Simulation summary

RPBE predicts that MgZnSnGeO6 (R3, no. 146) has a volume of 11 Å³/atom.
Experiment gives SiO2 (P3121) a volume of 12.58 Å³/atom (diffraction). PBEsol gives alpha-quartz silicon dioxide (P3_121, no. 152) a volume of 13 Å³/atom.
PET-OMat-S (machine-learned potential) gives PdAuSn2 intermetallic (P-3m1, no. 164) a volume of 22 Å³/atom.
Experimentally, NaSrAs (P-62m) has a volume of 27.04 Å³/atom (diffraction). PBEsol predicts that NaSrAs (sodium strontium arsenide) (P-62m, no. 189) has a volume of 26 Å³/atom.
PBEsol predicts that lithium bismuthate (R-3c, no. 167) has a volume of 12 Å³/atom.
SevenNet-l3i5 (machine-learned potential) predicts that VSnO4 (Cmmm) has a volume of 11 Å³/atom.
PBE+D3(BJ) gives ScNbPTe2 (R3m, no. 160) a volume of 22 Å³/atom.
Measurements on Si3N4 (P63/m) find a volume of 10.42 Å³/atom (diffraction). PBE gives gamma-Si3N4 (Fd-3m) a volume of 8 Å³/atom.
PBE predicts that SnGeSi2O8 (C2, no. 5) has a volume of 16 Å³/atom.
PBE predicts that HfVSi4 (hafnium vanadium silicide) (Pm, no. 6) has a volume of 15 Å³/atom.
PBE predicts that GaAl5PSb3As2 (Pm) has a volume of 26 Å³/atom.
As measured, AgGaS2 (I-42d) has a volume of 21.30 Å³/atom (diffraction). r2SCAN predicts that chalcopyrite AgGaS2 (I-42d) has a volume of 22 Å³/atom.
MACE-MPA-0+D3(BJ) (machine-learned potential) predicts that ordered AlSe0.5S0.5 (P3m1, no. 156) has a volume of 23 Å³/atom.
rigid-ion Morse (force field) gives Sr2ZrSnO6 (strontium zirconium tin oxide) (Fm-3m, no. 225) a volume of 14 Å³/atom.
As measured, VOCl (Pmmn) has a volume of 16.44 Å³/atom (diffraction). rev-vdW-DF2 predicts that vanadium(III) oxide chloride (Pmmn, no. 59) has a volume of 16 Å³/atom.
Experimentally, TiO2 (P42/mnm) has a volume of 10.41 Å³/atom (diffraction). PBE predicts that titania-II has a volume of 10 Å³/atom.